First-principles data

BaGeS2O8 in No. 166
functional: r2SCAN
average volume per atom: 13 Å^3/atom

GeTe2 in P41212
functional: HSE06
average volume per atom: 35 Å^3/atom

Hf4C2AsS in No. 187, under uniaxial strain of +0.5% in the [0001] direction
functional: PET-OMat-S (machine-learned potential)
average volume per atom: 15 Å^3/atom

Cu3Au-type VPt3, biaxial ε∥ = +1%, (001) plane
functional: MEAM (force field)
average volume per atom: 15 Å^3/atom
lab value: unstrained VPt3 (Pm-3m): volume 14.49 Å³/atom (diffraction)

tungstic oxide (WO3) in No. 191
functional: PBEsol
average volume per atom: 11 Å^3/atom
lab value: WO3 (P21/c): volume 13.22 Å³/atom (diffraction)

Ta3WS6 in R3, +0.8% uniaxial strain along [11-20]
functional: PBEsol
average volume per atom: 17 Å^3/atom

HfRuNiSi2 in No. 66
functional: r2SCAN
average volume per atom: 14 Å^3/atom

Ca2Au2Ag3 in C2/m
functional: PET-MAD-S 1.6 (machine-learned potential)
average volume per atom: 22 Å^3/atom

Y3Ge7 in No. 65, biaxial ε∥ = +2.4%, (001) plane
functional: PBEsol
average volume per atom: 20 Å^3/atom

GdCuSi in P4/nmm
functional: PBEsol
average volume per atom: 18 Å^3/atom

hexagonal close-packed ruthenium metal, biaxial ε∥ = +1.6%, (0001) plane
functional: EAM (force field)
average volume per atom: 14 Å^3/atom
lab value: unstrained Ru (P63/mmc): volume 13.57 Å³/atom (diffraction)

strontium pyroniobate (Sr2Nb2O7) in No. 36, under uniaxial strain of -0.8% in the [001] direction
functional: PBEsol
average volume per atom: 14 Å^3/atom
lab value: unstrained Sr2Nb2O7 (Cmc21): volume 13.58 Å³/atom (diffraction)

bismuth selenide chloride (BiSeCl) in No. 11
functional: LDA
average volume per atom: 28 Å^3/atom

vanadium digermanide (VGe2) in No. 180
functional: PET-OMAD-S (machine-learned potential)
average volume per atom: 14 Å^3/atom

Ni7Cu3 in No. 12
functional: BEEF-vdW
average volume per atom: 11 Å^3/atom

zinc orthogermanate (Zn2GeO4) in No. 148
functional: HSE06
average volume per atom: 13 Å^3/atom
lab value: volume 13.41 Å³/atom (diffraction)

CBr3F3Ge in C2/m, at 1 GPa
functional: r2SCAN+D3(BJ)
average volume per atom: 22 Å^3/atom

ordered InBr1.5I1.5 in No. 174, under 3 GPa pressure
functional: rev-vdW-DF2
average volume per atom: 31 Å^3/atom

GaAl5P6 in No. 157, under uniaxial strain of +1% in the [11-20] direction
functional: GFN1-xTB (tight binding)
average volume per atom: 22 Å^3/atom

SrCa2MoN4 in No. 31, under 2 GPa pressure
functional: PET-MAD-S 1.6 (machine-learned potential)
average volume per atom: 17 Å^3/atom

PtAu in No. 221
functional: MACE-MPA-0 (machine-learned potential)
average volume per atom: 17 Å^3/atom

V3Re5 in P4/mmm
functional: PET-OMat-S (machine-learned potential)
average volume per atom: 14 Å^3/atom

RePd5Ge in P4/mmm
functional: PBEsol
average volume per atom: 15 Å^3/atom

Sr3Ga2S6 in I4/mmm
functional: r2SCAN
average volume per atom: 24 Å^3/atom

CoCrF6 in No. 148
functional: PBEsol
average volume per atom: 12 Å^3/atom

C18H10Te2 in No. 14
functional: vdW-DF3-opt2
average volume per atom: 11 Å^3/atom

BaCaSeTe in No. 160
functional: HSE06
average volume per atom: 34 Å^3/atom

TiV2AlC2 in No. 194
functional: PBEsol
average volume per atom: 11 Å^3/atom

NaLiRaSnSe4 in No. 82, biaxial ε∥ = -1.6%, (001) plane
functional: r2SCAN
average volume per atom: 29 Å^3/atom

TiNi3 in No. 59, under 10 GPa pressure
functional: MEAM (force field)
average volume per atom: 11 Å^3/atom
lab value: TiNi3 (P63/mmc) at ambient pressure: volume 11.67 Å³/atom (diffraction)

RbKCu2C4 in No. 115, under 4 GPa pressure
functional: PBEsol
average volume per atom: 19 Å^3/atom

ordered Mg0.625Zn0.375S in No. 6
functional: PET-OMAD-S (machine-learned potential)
average volume per atom: 21 Å^3/atom